First-principles data

crystal & symmetry & case & functional & remark & result & expt. \\
\hline
rhombohedral LaErPAs & R3m, #160 & +1% uniaxial strain along [0001] & DFT-PBE & - & average band velocity magnitude at E$_F$ 1.210 10⁵ m/s; largest local magnetic moment (spin contribution) 2.726 μB; E$_{strain}$ 0.637 meV atom⁻¹; uniaxial stress (tension positive) 0.775 GPa & - \\
B1 chromium mononitride & - & -3% uniaxial strain along [111] & DFT-PBEsol & not the ground state & average band velocity magnitude at E$_F$ 2.615 10⁵ m/s; spin polarisation in the vicinity of the Fermi level 55.06 %; largest local magnetic moment (spin contribution) 1.795 μB; E$_{strain}$ 3.751 meV atom⁻¹; uniaxial stress (tension positive) -5.284 GPa & unstrained CrN (Fm-3m): ordered moment 2.4 μB (for Cr, in the orthorhombic phase below the Néel point, by neutron diffraction) \\
B2 AlIr & Pm-3m & on the lattice of AlCu & LAK & - & average band velocity magnitude at E$_F$ 4.977 10⁵ m/s & - \\
orthorhombic ZrTiSi$_2$ & Cmmm, #65 & - & LAK & doubtful & average band velocity magnitude at E$_F$ 3.898 10⁵ m/s & - \\